First-principles data

Within LDA+SOC, Th₂P₂Se (space group P-3m1, #164) (remark: without LO-TO splitting) is found to have a highest phonon wavenumber at q = 0 (without LO–TO splitting) of 267 cm⁻¹. Within LDA, CsScCdCl6 (space group P312) (remark: without LO-TO splitting) is found to have a highest phonon wavenumber at q = 0 (without LO–TO splitting) of 326 cm⁻¹. Pb₂Ge₃C (space group Cm, #8) was studied in PBEsol (remark: without LO-TO splitting), where its highest phonon wavenumber at q = 0 (without LO–TO splitting) equals 598 cm⁻¹. C₂HgN₂ (space group I-42d, #122) (at 0.5 GPa) was studied in PET-OMAD-S+D3(BJ) (machine-learned potential) (remark: without LO-TO splitting), where its highest phonon wavenumber at q = 0 (without LO–TO splitting) equals 2233 cm⁻¹. Experimentally, C2HgN2 (I-42d) at ambient pressure has a highest zone-centre phonon of 2194 cm⁻¹ (infrared spectroscopy). Within r²SCAN, LaHg3Al (space group I4mm) (+1% biaxial strain in the (001) plane) (remark: without LO-TO splitting) is found to have a highest phonon wavenumber at q = 0 (without LO–TO splitting) of 294 cm⁻¹. Within rigid-ion Morse (force field), SrBa₂O₃ (space group Immm, #71) (remark: without LO-TO splitting) is found to have a highest phonon wavenumber at q = 0 (without LO–TO splitting) of 372 cm⁻¹. Cd₂SeTe (space group R3m, #160) was studied in r²SCAN (remark: without LO-TO splitting), where its highest phonon wavenumber at q = 0 (without LO–TO splitting) equals 188 cm⁻¹. SrCaCu2Si2 (space group P4mm) was studied in PET-OMat-S (machine-learned potential) (remark: without LO-TO splitting), where its highest phonon wavenumber at q = 0 (without LO–TO splitting) equals 277 cm⁻¹.